Calculated properties

Task: estimate the PBEsol result for the (1 1 1) surface plane of Ag₃Zn (space group Pm3̄m) (6.9 Å slab).
Answer: near-Fermi-level density of states (DOS, window half-width ≈ 0.2 eV) 0.326 states/eV per atom

Task: estimate the PW91 result for the (1 1 0) surface plane of Mn₂CoNi (space group P4/mmm) (4.0 Å slab).
Answer: near-Fermi-level density of states (DOS, window half-width ≈ 0.2 eV) 1.168 states/eV per atom, electron spin polarization in an energy window around E_F 24.54 % and largest local spin magnetic moment μ_spin 3.467 Bohr magnetons

Q: What does PBE give for the (112̄0) surface plane of KTiSe₂ (space group R3m) (5.6 Å slab)?
A: The near-Fermi-level density of states (DOS, window half-width ≈ 0.2 eV) is 0.352 states/eV per atom, the electron spin polarization in an energy window around E_F is -10.44 % and the largest local spin magnetic moment μ_spin is 0.484 Bohr magnetons.

Q: What does LDA give for TiMnGa₂ (space group Pmmm)?
A: The near-Fermi-level density of states (DOS, window half-width ≈ 0.2 eV) is 0.730 states/eV per atom, the avg. Fermi velocity v_F is 3.158 10⁵ m/s, the electron spin polarization in an energy window around E_F is 14.13 % and the largest local spin magnetic moment μ_spin is 2.434 Bohr magnetons.

Q: What does r2SCAN give for the (1 1 1) surface plane of Cu3Au-type Pt₃Zn (6.7 Å slab)?
A: The near-Fermi-level density of states (DOS, window half-width ≈ 0.2 eV) is 0.907 states/eV per atom.

Task: estimate the r2SCAN+D3(BJ) result for an atomically thin sheet of MoReS₃Se (space group Pm) (2L).
Answer: near-Fermi-level density of states (DOS, window half-width ≈ 0.2 eV) 0.508 states/eV per atom

Task: estimate the PBE result for Cu₃Al₂ (space group C2/m).
Answer: near-Fermi-level density of states (DOS, window half-width ≈ 0.2 eV) 0.224 states/eV per atom

Q: What does PBEsol give for the (1 1 0) surface plane of RuRhGa₂ (space group Fm3̄m) (4.2 Å slab)?
A: The near-Fermi-level density of states (DOS, window half-width ≈ 0.2 eV) is 1.271 states/eV per atom.

When Ni (Fm-3m) is measured, the ordered moment is 0.6 μB (for Ni, reduced to saturation at 0 K).
Task: estimate the PBE result for gamma-nickel.
Answer: near-Fermi-level density of states (DOS, window half-width ≈ 0.2 eV) 1.593 states/eV per atom, avg. Fermi velocity v_F 2.932 10⁵ m/s, electron spin polarization in an energy window around E_F -78.63 % and largest local spin magnetic moment μ_spin 0.658 Bohr magnetons

Task: estimate the r2SCAN+rVV10 result for the (0 0 1) surface plane of marcasite-type nickel diantimonide (5.8 Å slab).
Answer: near-Fermi-level density of states (DOS, window half-width ≈ 0.2 eV) 0.534 states/eV per atom

Q: What does PBEsol give for the (0 0 1) surface plane of orthorhombic chromium monoboride (21.7 Å slab)?
A: The near-Fermi-level density of states (DOS, window half-width ≈ 0.2 eV) is 0.700 states/eV per atom and the electron spin polarization in an energy window around E_F is 4.41 %.

Task: estimate the PBEsol result for PdTeSe (space group P3m1).
Answer: near-Fermi-level density of states (DOS, window half-width ≈ 0.2 eV) 0.429 states/eV per atom and avg. Fermi velocity v_F 6.360 10⁵ m/s